Simulation summary

formula & space group & system & measured & functional & calculated direct band gap [eV] \\
\hline
ordered In0.75Ga0.25Te0.5Se0.25S0.25 & Cm & under +2.25% shear between [001] and [010] & - & DD-RSH-CAM & 1.488 \\
InAlO3 & R3m & uniaxial strain ε = +1.5% along [11-20] & - & DD-PBE0 & 4.780 \\
In2AlGa3P6 & P1 & - & - & SOGGA11 & 1.312 \\
h-BN & P63/mmc & ε_biax = -2.4% in the (0001) plane & BN (hexagonal (h-BN), P63/mmc): smallest direct gap = 6.45 eV (film, doped, 300 K, photocurrent excitation spectroscopy) & LDA & 4.606 \\